Simulation summary

Compound, Symmetry, Case, lab value, Method, Remark, Result
In₅P₃As₂, C2, "zinc-on-indium substitution (site 3 of 3), 1 of 20 replaced", "In5P3As2 (alloy, F-43m): band gap 0.93 eV (film, 4 K, photoluminescence)", HSE, "doubtful: the k-mesh, or the interpolation on it, may be too coarse", calculated widest band gap in the vicinity of the Fermi level 0.982 eV
rock-salt calcia, -, "hydrogen-on-oxygen substitution, 1 of 27 replaced", undoped CaO (Fm-3m): band gap 7.0 eV, HSE, -, calculated widest band gap in the vicinity of the Fermi level 5.314 eV; calculated energy gap between occupied and unoccupied states 0.000 eV
double perovskite Sr₂InNbO₆, P2₁/c, -, -, r2SCAN50, -, calculated widest band gap in the vicinity of the Fermi level 8.687 eV; calculated energy gap between occupied and unoccupied states 8.687 eV
PdSnSe4, -, sheet, -, HSE, -, calculated widest band gap in the vicinity of the Fermi level 1.219 eV; calculated energy gap between occupied and unoccupied states 1.219 eV
kesterite-type Cu₂ZnGeTe₄, -, -, -, PBE0-1/3+SOC, doubtful, calculated widest band gap in the vicinity of the Fermi level 1.640 eV
LaY4LuO9, Cm, -, -, HISS, -, calculated widest band gap in the vicinity of the Fermi level 6.182 eV; calculated energy gap between occupied and unoccupied states 6.182 eV
copper(II) niobate, P1̄, -, "CuNb2O6 (phase not stated): band gap 1.9 eV (powder, p-type, solution combustion synthesis, calcined at 600 C)", HISS, not the ground state, calculated widest band gap in the vicinity of the Fermi level 4.382 eV; calculated energy gap between occupied and unoccupied states 4.382 eV; largest atomic spin magnetic moment 0.805 μ_B
rhombohedral barium bismuth oxide, R3̄, -, -, HISS, -, calculated widest band gap in the vicinity of the Fermi level 1.518 eV; calculated energy gap between occupied and unoccupied states 1.518 eV
LiLa₂FeO₆, R3̄, "selenium-on-iron substitution, 1 of 4 replaced", -, GGA-PBEsol, not the ground state, calculated widest band gap in the vicinity of the Fermi level 1.015 eV; calculated energy gap between occupied and unoccupied states 0.000 eV
InGa₂AlAs₄, Pmm2, -, -, HLE17, -, calculated widest band gap in the vicinity of the Fermi level 0.649 eV; calculated energy gap between occupied and unoccupied states 0.649 eV
CsH₂I, Pmmn, "chlorine-on-iodine substitution, 1 of 8 replaced", -, HSE, -, calculated widest band gap in the vicinity of the Fermi level 5.451 eV; calculated energy gap between occupied and unoccupied states 5.451 eV
AgAl₃As₂Te₂, P4̄m2, -, -, evGW@r2SCAN, -, calculated widest band gap in the vicinity of the Fermi level 1.571 eV; calculated energy gap between occupied and unoccupied states 1.571 eV
CaTlBr₃, -, "sodium-on-calcium substitution in a sheet, 1 of 6 replaced", -, HISS, -, calculated widest band gap in the vicinity of the Fermi level 3.277 eV; calculated energy gap between occupied and unoccupied states 1.149 eV; net spin magnetisation per cell 1 μ_B; largest atomic spin magnetic moment 0.299 μ_B
Li₂RaGeSe₄, I4̄2m, -, -, HSE, -, calculated widest band gap in the vicinity of the Fermi level 2.440 eV; calculated energy gap between occupied and unoccupied states 2.440 eV
ilmenite nickel titanium oxide, -, "lead-on-titanium substitution, 1 of 8 replaced", -, HSE, not the ground state, calculated widest band gap in the vicinity of the Fermi level 3.794 eV; calculated energy gap between occupied and unoccupied states 3.794 eV; net spin magnetisation per cell 16 μ_B; largest atomic spin magnetic moment 1.742 μ_B
SrCu₂O₂, I4₁/amd, -, "band gap 3.3 eV (tetragonal, direct)", HSE, -, calculated widest band gap in the vicinity of the Fermi level 3.224 eV; calculated energy gap between occupied and unoccupied states 3.224 eV
cadmium polonide, F4̄3m, "neutral cadmium-on-polonium antisite defect, 32 atoms per supercell", -, r²SCAN, "doubtful: the moment doesn't fit the electron count, so bands are partly filled on this k-mesh", calculated widest band gap in the vicinity of the Fermi level 0.485 eV; calculated energy gap between occupied and unoccupied states 0.000 eV
SnPt2S4Se2, P3m1, -, -, revM11, -, calculated widest band gap in the vicinity of the Fermi level 5.168 eV; calculated energy gap between occupied and unoccupied states 5.168 eV
Ga3AlN4, I-42m, "neutral Al vacancy, 32-atom cell", "Al0.25Ga0.75N (alloy): optical gap 4.2 eV (film, nanostructure, 10 K, approximate absorption edge, waveguide layer in GaN quantum dot heterostructure, photoluminescence excitation)", DD-RSH-CAM, "doubtful: the moment doesn't fit the electron count, so bands are partly filled on this k-mesh", calculated widest band gap in the vicinity of the Fermi level 1.742 eV; calculated energy gap between occupied and unoccupied states 0.000 eV; net spin magnetisation per cell 0.500 μ_B; largest atomic spin magnetic moment 0.103 μ_B
CdIn₂S₂Se₂, C2, "aluminum-on-indium substitution (site 1 of 2), 1 of 10 replaced", undoped CdIn2S2Se2 (phase not stated): band gap 1.95 eV (298 K), HSE, -, calculated widest band gap in the vicinity of the Fermi level 2.238 eV; calculated energy gap between occupied and unoccupied states 2.238 eV
BeGePAs, I212121, "Bi substituting for P, 1 in 16", -, r²SCAN, -, calculated widest band gap in the vicinity of the Fermi level 0.886 eV; calculated energy gap between occupied and unoccupied states 0.886 eV
CdHgZn₂Se₄, Pmm2, "lithium-on-mercury substitution, 1 of 4 replaced", -, r²SCAN, -, calculated widest band gap in the vicinity of the Fermi level 1.111 eV; calculated energy gap between occupied and unoccupied states 0.000 eV
akimotoite (magnesium metasilicate), -, "gallium-on-silicon substitution, 1 of 8 replaced", "undoped MgSiO3 (enstatite, Pbca): band gap 8.8 eV (300 K, normal-incidence specular reflectance)", GGA-PBEsol, -, calculated widest band gap in the vicinity of the Fermi level 5.461 eV; calculated energy gap between occupied and unoccupied states 0.000 eV
YSc₅InN₇, R3m, "manganese-on-scandium substitution (site 2 of 5), 1 of 15 replaced", -, HSE, doubtful, calculated widest band gap in the vicinity of the Fermi level 1.180 eV